First-principles data

Q: What does SevenNet-l3i5 (machine-learned potential) give for rhombohedral InBN2 (R3m) (remark: without LO-TO splitting)?
A: The top zone-centre optical mode is 1144 1/cm.

Q: What does rVV10 give for orthorhombic Hf3MoN4 (Imm2) (remark: doubtful: it includes the strain energy of another functional's geometry)?
A: The ΔE_f is -1.35 eV atom⁻¹.

Task: estimate the SevenNet-0 (machine-learned potential) result for LaH2F (P6/mmm) (+1.6% uniaxial strain along [11-20], other dimensions held).
Answer: lowest zone-centre optic mode frequency (negative when imaginary) 65.85 1/cm

Task: estimate the GGA-PBE result for hexagonal ordered Ta0.5Nb0.5C (P-6m2).
Answer: ΔE_f -0.22 eV atom⁻¹

Task: estimate the PET-OMAD-S (machine-learned potential) result for orthorhombic CsPbBr3 (Pnma).
Answer: volume 36.6 Å³/atom
Experiment gives it a volume of 39.83 Å³/atom (diffraction).

Task: estimate the GGA-PBEsol result for tetragonal ordered Ba0.5Sr0.5HfO3 (P4/mmm).
Answer: length of lattice vector a 5.828 Å, lattice constant c 4.119 Å, theoretical density 8.047 g cm⁻³ and mean NN distance 2.229 Å

Task: estimate the rev-vdW-DF2 result for h-BN.
Answer: ΔE_f -1.37 eV atom⁻¹
Measurements on it find a formation enthalpy of -250 kJ/mol (298 K, NIST-JANAF thermochemical tables).

Q: What does GFN1-xTB (tight binding) give for trigonal ordered Mo0.5W0.5Se2 (P-3m1) (+1.2% uniaxial strain along [11-20]) (remark: doubtful)?
A: The electron effective mass m* is 1.00 mₑ.

Q: What does SevenNet-0 (machine-learned potential) give for monoclinic ordered GeS0.5Te0.5 (Cm) (+2% biaxial strain in the (001) plane, other dimensions held)?
A: The strain-induced change in total energy is 3.918 meV per atom and the avg. in-plane stress (+ = tension) is 1.105 GPa.

Q: What does MACE-MPA-0 (machine-learned potential) give for alpha-GeTe (R3m) (at 6 GPa) (remark: doubtful)?
A: The volume is 24.6 Å³/atom.
In the lab, GeTe (Fm-3m) at ambient pressure shows a volume of 27.16 Å³/atom (diffraction).

Task: estimate the GW (G0W0 from PBE) result for rhombohedral ordered GaTe0.5Se0.5 (R3m).
Answer: calculated lowest direct bandgap 0.817 eV
In the lab, GaTe0.5Se0.5 (alloy, monoclinic, C2/m) shows a band gap of 1.8 eV (nanostructure, photoluminescence).

Q: What does MACE-MPA-0 (machine-learned potential) give for monoclinic ReMoO5 (Cc)?
A: The volume is 12.2 Å³/atom.